| Compound | Symmetry | Case | expt. | Theory | Remark | Result |
|---|---|---|---|---|---|---|
| Ga2AlNSb2 | I-4m2 | - | - | DFT-PBEsol | without LO-TO splitting | maximum zone-center phonon frequency (no LO-TO splitting) 563 cm^-1 |
| monoclinic BaPtAs₂O₈ | C2/m | - | - | DFT (r2SCAN) | - | length of lattice vector a 8.153 Å; cell length b 5.436 Å; length of lattice vector c 7.887 Å; D_calc 5.822 g/cc; conventional unit cell angle β 95.18 deg |
| tetragonal CaZn₃Al | I4mm | - | - | DFT-PBEsol | - | bulk resistivity × MFP, c direction 9.538 10⁻¹⁶ Ω m² |
| rhombohedral ordered In₀.₅Al₀.₅P₀.₇₅As₀.₂₅ | R3m | on the lattice of In2Ga2P3As | - | DFT (r2SCAN) | - | calculated minimum vertical band gap 1.357 eV |
| 2H-ScCuO2 | P63/mmc | - | - | r2SCAN+D3(BJ)-ATM | without LO-TO splitting | maximum zone-center phonon frequency (no LO-TO splitting) 752 cm^-1 |
| Ga-III | I4/mmm | - | - | r2SCAN+SOC | - | density of states within about 0.2 eV of the Fermi energy 0.333 states/eV per atom; average vF 18.22 10⁵ m/s; free-carrier plasma energy averaged over all directions 12.99 eV; in-plane Drude plasma frequency 12.68 eV; c-axis Drude plasma frequency 13.58 eV; ⟨ρλ⟩ (orientational average) 5.448 10⁻¹⁶ Ω m² |
| rhombohedral GaAl₃As₃Bi | R3m | - | - | DFT (r2SCAN) | - | V/N 24.9 Å3/atom |
| Cu6SnWSe4S4 | Imm2 | - | - | r2SCAN50 | - | calculated E_gap 4.27 eV |
| tetragonal Pb₃ZnS₄ | P4/mmm | - | - | TASK | - | calculated E_gap 1.31 eV |
| NbZnPt2 | P4/mmm | - | - | PET-OMat-S (machine-learned potential) | - | highest phonon frequency at q = 0 for the cell used in the calculation 233.1 cm^-1; mixing enthalpy with respect to P4/mmm NbPt and P4/mmm ZnPt 244.5 meV per atom |
| triclinic CdInAlSe₃Te | P1 | +3.6% uniaxial strain along [100], other dimensions held | - | DFT-PBEsol | - | strain-induced change in total energy 5.002 meV per atom; uniaxial tensile stress (negative in compression) 1.542 GPa |
| hexagonal Sn₂PbTe₃ | P6₃22 | - | - | DFT (r2SCAN) | - | D_calc 6.769 g/cc; nearest-neighbor distance averaged over all atoms 3.224 Å; length of lattice vector a 7.711 Å; length of lattice vector c 7.884 Å; Pb–neighbour distance averaged over the 6 closest atoms 3.254 Å; Sn–neighbour distance averaged over the 6 closest atoms 3.232 Å |
| BaFe2Si2N | I4/mmm | - | - | DFT-PBEsol | - | frequency of the lowest Γ-point optical mode (negative values denote imaginary frequencies) 126.0 cm^-1 |
| orthorhombic MgZrO₃ | Imma | - | - | hybrid DFT (HSE06) | - | V/N 11.8 Å3/atom |
| tetragonal Ag₂UO₄ | I4/mmm | - | - | r2SCAN+D3(BJ) | - | V/N 15.2 Å3/atom |
| rhombohedral Au | R-3m | - | Au (Fm-3m): volume 16.96 Å³/atom (diffraction) | EAM (force field) | - | V/N 16.8 Å3/atom |
| tetragonal CaCo₂Si₂ | I4/mmm | on the lattice of CaAg2Si2 | - | DFT-PBEsol | - | ⟨ρλ⟩ (orientational average) 13.22 10⁻¹⁶ Ω m²; (ρλ)_ab 12.44 10⁻¹⁶ Ω m²; bulk resistivity × MFP, c direction 15.11 10⁻¹⁶ Ω m² |
| hexagonal LiMgSb | P6₃mc | - | - | r2SCAN0 | - | calculated minimum vertical band gap 3.042 eV |
| rhombohedral CaLa₂ZrO₆ | R3 | - | - | DFT-PBEsol | - | εs 20.8 |
| monoclinic NaLiZnGeSe₄ | Pc | - | - | optB88-vdW | doubtful: it includes the strain energy of another functional's geometry | formation energy per atom -0.74 eV/atom |
| hexagonal Ti₂AlN | P6₃/mmc | +2% uniaxial strain along [1-100], other dimensions held | - | DFT (r2SCAN) | - | nearest-neighbor distance averaged over all atoms 2.270 Å; minimum first-shell distance around Ti 2.081 Å; distance from Ti to its farthest first-shell neighbor 2.101 Å |
| orthorhombic V₂WSi₆ | C222 | - | - | DFT (r2SCAN) | - | formation energy per atom -0.40 eV/atom |
| SrCa3Sn2O8 | Pm | - | - | DFT (r2SCAN) | - | formation energy per atom -2.69 eV/atom |
| tetragonal HfTaIn₄ | P4/mmm | +2% biaxial strain in the (001) plane | - | MACE-MPA-0 (machine-learned potential) | without LO-TO splitting | maximum zone-center phonon frequency (no LO-TO splitting) 167 cm^-1 |
| tetragonal Mo₄CoP | I422 | - | - | PET-OMat-S (machine-learned potential) | - | frequency of the lowest Γ-point optical mode (negative values denote imaginary frequencies) 109.0 cm^-1 |
| In3N2As | P3m1 | - | - | DFT (r2SCAN) | - | frequency of the lowest Γ-point optical mode (negative values denote imaginary frequencies) 27.35 cm^-1 |
| ZrSiCSn | P3m1 | - | - | optB88-vdW | - | density of states within about 0.2 eV of the Fermi energy 0.535 states/eV per atom; average vF 2.752 10⁵ m/s |
| C15b MgCu₄Sn | - | +2% biaxial strain in the (001) plane | - | HSEsol | without LO-TO splitting | maximum zone-center phonon frequency (no LO-TO splitting) 297 cm^-1 |
| rhombohedral Ca₂RhPt₃ | R-3m | +6.75% shear strain between [1-100] and [0001] | - | hybrid DFT (HSE06) | without LO-TO splitting | maximum zone-center phonon frequency (no LO-TO splitting) 248 cm^-1 |
| hexagonal Pt₆Ge₂S | P-62m | - | - | DFT-PBEsol | - | density of states within about 0.2 eV of the Fermi energy 0.301 states/eV per atom; Voigt–Reuss–Hill shear modulus 30.25 GPa; isotropic Young's modulus in the Voigt–Reuss–Hill (VRH) scheme 85.60 GPa; elastic stiffness constant C11 229.2 GPa; elastic stiffness constant C12 200.8 GPa; elastic stiffness constant C13 138.1 GPa |
| orthorhombic ordered AlP₀.₂As₀.₈ | Imm2 | - | - | GFN1-xTB (tight binding) | - | θD^el 345.9 K |
| orthorhombic ordered Cd₀.₄Hg₀.₆S₀.₆Se₀.₄ | Imm2 | -1.2% biaxial strain in the (001) plane | - | DFT-PBEsol | without LO-TO splitting | maximum zone-center phonon frequency (no LO-TO splitting) 269 cm^-1 |